First-principles data

[DD-RSH-CAM] SrClI (space group C2/m): calculated band gap = 6.81 eV
[DFT (PBEsol)] Cs2NaTlF6 (space group Fm-3m): wavenumber of the lowest-lying optical phonon at the Brillouin zone centre (negative if imaginary) = 64.28 cm⁻¹, one-third of the trace of the high-frequency dielectric tensor = 2.498, n∞ (orientational average) = 1.580, double refraction (ne − no) = 0.000
[r2SCAN meta-GGA] La2CuAgGe2 (space group P-6m2): density of electronic states g(E) within roughly 0.2 eV on either side of the Fermi level = 0.253 states/eV per atom, unscreened plasma energy averaged over polarisation directions = 1.870 eV, basal-plane Drude plasma energy ħω_p = 2.204 eV, Drude plasma frequency for light polarized along c = 0.877 eV, (ρλ)_avg over directions = 72.11 10⁻¹⁶ Ω m², (ρλ)_ab = 54.19 10⁻¹⁶ Ω m²
[evGW0@r2SCAN] ordered Cd0.25Mg0.75Te (space group Pmm2, orthorhombic): calculated band gap = 3.32 eV; vs observed: Cd0.25Mg0.75Te (alloy, F-43m): band gap = 2.8 eV (film)
[r2SCAN-L] InAgAuPd (space group I-4m2, tetragonal): density of electronic states g(E) within roughly 0.2 eV on either side of the Fermi level = 0.374 states/eV per atom, average band velocity magnitude at EF = 9.782 10⁵ m/s
[DFT (PBEsol)] delafossite CuYO2 (space group R-3m, rhombohedral), shear strain of +3% between the [11-20] and [1-100] directions: total energy per atom referenced to zero strain = 2.560 meV per atom, shear stress component = 1.810 GPa
[PET-OMat-S (machine-learned potential)] Y2Sc2Se3S (space group Pm), -2% biaxial strain in the (001) plane: wavenumber of the lowest-lying optical phonon at the Brillouin zone centre (negative if imaginary) = 96.77 cm⁻¹
[HSE06 hybrid DFT] Zn2Cd3MgSe6 (space group P3m1, trigonal): lattice parameter a = 4.212 Å, c = 20.78 Å, theoretical density = 5.027 g/cm³, mean NN distance = 2.560 Å, d_min(Se–first shell) = 2.470 Å, longest Se bond length in the first coordination shell = 2.658 Å
[PET-MAD-S 1.6 (machine-learned potential)] CuBSSe (space group I2_12_12_1, orthorhombic): volume = 15.4 Å3/atom
[rVV10] SnIn2F4 (space group I4/mmm, tetragonal): volume = 19.3 Å3/atom
[r2SCAN+D3(BJ)-ATM] Ga2O3 (space group P63/mmc): ΔEf = -2.04 eV atom⁻¹; vs observed: Ga2O3 (monoclinic, C2/m): formation enthalpy = -2.2576 eV/atom (298 K)
[SOGGA] RbAu2PSe4 (space group I222), at 1.5 GPa: volume = 25.5 Å3/atom
[r2SCAN meta-GGA] Mg2SrH6 (space group P-31m, trigonal) (remark: without LO-TO splitting): highest phonon wavenumber at q = 0 (without LO–TO splitting) = 1348 cm⁻¹
[SevenNet-0 (machine-learned potential)] Ga3NiSc3Ge2 (space group P-62m, hexagonal): ΔEf = -0.73 eV atom⁻¹
[DFT (PBEsol)] SnZnP2 (space group P-4m2, tetragonal), -2% isotropic strain within the (001) plane: total energy per atom referenced to zero strain = 6.601 meV per atom, average in-plane stress (σxx + σyy)/2 (tensile > 0) = -2.365 GPa
[DFT (PBEsol)] BaAsPN4 (space group Cc, monoclinic): electron band mass = 0.71 m_0